Calculated properties

* ZnTe, under biaxial strain of +1.6% in the (001) plane: PET-OMat-S (machine-learned potential) (remark: without LO-TO splitting) highest-frequency Γ mode without LO–TO splitting 161 cm-1; vs experimental value: unstrained ZnTe (zinc blende, F-43m): highest zone-centre phonon 177 cm⁻¹ (single crystal, 300 K, off-resonance Raman)
* CuPt-ordered GaP0.5As0.5, under biaxial strain of +2.25% in the (0001) plane: GFN1-xTB (tight binding) (remark: without LO-TO splitting) highest-frequency Γ mode without LO–TO splitting 301 cm-1
* TiTaNb2Ni8 (R3m): PET-OMat-S (machine-learned potential) (remark: without LO-TO splitting) highest-frequency Γ mode without LO–TO splitting 389 cm-1
* WSiC2 (P3m1): GGA-PBEsol (remark: without LO-TO splitting) highest-frequency Γ mode without LO–TO splitting 787 cm-1